{"compound": "Sn2WSe2", "space_group": "P63/mmc, no. 194", "method": "rev-vdW-DF2", "formation energy [eV per atom]": -0.3}
{"compound": "CsCl-type LiPb", "method": "r2SCAN meta-GGA", "magnetization M [μB/atom]": 0.0}
{"compound": "NaTl-type LiZn", "system": "spin-orbit: if heavy", "method": "isotropic Eliashberg theory in r²SCAN", "r2SCAN superconducting transition temperature from isotropic Eliashberg theory including any spin-orbit correction [K]": 0.6}
{"compound": "tin selenide", "space_group": "P213, no. 198", "method": "a learned potential, harmonic, on a structure that the potential relaxed and DFT didn't", "lowest Γ-point optical phonon frequency from a machine-learned potential (negative if imaginary) [cm⁻¹]": -30, "maximum phonon frequency at Γ from a machine-learned interatomic potential (no NAC) [cm⁻¹]": -30, "lowest cell-doubling zone-boundary phonon frequency (MLIP, imaginary modes shown as negative) [cm⁻¹]": 34, "wavenumber of the largest imaginary mode from a machine-learned force field (written as negative, 0 if absent) [cm⁻¹]": -30, "phonon ω_max (MLIP) [cm⁻¹]": 168}
{"compound": "BaSr3Zn4Sn19", "space_group": "R3c", "method": "Boltzmann equation in r²SCAN+rVV10", "relative coherence contribution to the lattice thermal conductivity at 300 K (dispersion-corrected r2SCAN) [%]": 28, "max/min LTC anisotropy at 300 K (DFT-r2SCAN + BTE)": 1.24, "300 K lattice thermal conductivity (LTC) in the lowest-κ direction from r2SCAN Boltzmann transport calculations [W/mK]": 0.50, "average frequency-normalised phonon broadening at 300 K from r2SCAN including dispersion interactions [%]": 2.5, "average κ_L at 300 K (BTE, r2SCAN) [W/mK]": 0.54}
{"compound": "akimotoite (magnesium metasilicate)", "method": "HSE06 hybrid DFT", "V/N [Å^3/atom]": 9, "measured": "volume 8.75 Å³/atom (diffraction)"}
{"compound": "CsTlCu2O2", "space_group": "Imm2, no. 44", "method": "r²SCAN+U", "formation energy [eV per atom]": -0.9}
{"compound": "Rb5AlO4", "space_group": "Pca21, no. 29", "method": "r2SCAN meta-GGA", "bulk modulus B [GPa]": 23}
{"compound": "MnAl6C5", "space_group": "P2/c, no. 13", "method": "r2SCAN meta-GGA", "magnetization M [μB/atom]": 0.0}
{"compound": "Sn5TeS4", "space_group": "Cc", "system": "temperature: 300", "method": "derived from AMSET without the carriers' screening of phonons (r²SCAN's bands fitted to HSE06's, with spin-orbit coupling), and from the phonons' Boltzmann equation (r²SCAN+rVV10)", "dimensionless figure of merit at 600 K, optimized over hole concentration, with the phonon thermal conductivity scaled from 300 K": 0.48}
{"compound": "Sr12Sn4OS15", "space_group": "I-43m, no. 217", "method": "r2SCAN meta-GGA", "shear elastic modulus [GPa]": 28, "Young's modulus (Y) [GPa]": 69}
{"compound": "Cs2Ni2W3O12", "space_group": "P213, no. 198", "method": "r²SCAN+U", "remark": "the magnetic order is undecided", "magnetization M [μB/atom]": 0.0}
{"compound": "Fe4CoNi", "space_group": "P-3m1", "method": "r2SCAN meta-GGA", "maximum local magnetic moment [μB]": 3.04, "magnetization [T]": 2.36, "unsigned degree of spin polarisation at E_F [%]": 57, "magnetic energy difference ΔE = E_other − E_FM (lowest-energy other order) [meV per magnetic atom]": 73}
{"compound": "SnF3", "space_group": "P6/mmm, no. 191", "method": "r²SCAN+rVV10", "V/N [Å^3/atom]": 21}
{"compound": "CsAgTe", "space_group": "P63/mmc", "method": "r²SCAN+rVV10", "magnetization M [μB/atom]": 0.0}
{"compound": "SrCuSF(101) slab", "space_group": "P4/nmm, no. 129", "method": "r2SCAN meta-GGA", "E_surf [J/m^2]": 0.7}
{"compound": "Zn2SnSiAs4", "space_group": "I-42m", "method": "r²SCAN+rVV10", "computed band gap E_g [eV]": 0.4}
{"compound": "RbTlAl2O4", "space_group": "Pbca", "method": "r2SCAN meta-GGA", "V/N [Å^3/atom]": 15}
{"compound": "CaGa2N2", "space_group": "Pnnm, no. 58", "method": "HSE06 hybrid DFT", "computed band gap E_g [eV]": 1.5}
{"compound": "Ca2GeO4", "space_group": "Pbca", "method": "r2SCAN meta-GGA", "magnetization M [μB/atom]": 0.0}
{"compound": "Sc3HfTc2Al2", "space_group": "Pn-3m, no. 224", "method": "r2SCAN meta-GGA", "magnetization M [μB/atom]": 0.0}
{"compound": "Ag2SiSeS2", "space_group": "Cmc21", "method": "r²SCAN+rVV10", "calculated density [g/cm³]": 4.84, "formation energy with respect to competing phases [meV per atom]": 45, "cohesive energy (E_coh) [eV per atom]": 3.73}
{"compound": "Cu2MgGeTe4", "space_group": "I-42m", "method": "HSE06 hybrid DFT", "magnetization M [μB/atom]": 0.0}
{"compound": "Lu5Zr2TiN8", "space_group": "P-3m1, no. 164", "method": "r2SCAN meta-GGA", "shear elastic modulus [GPa]": 151, "Young's modulus (Y) [GPa]": 366}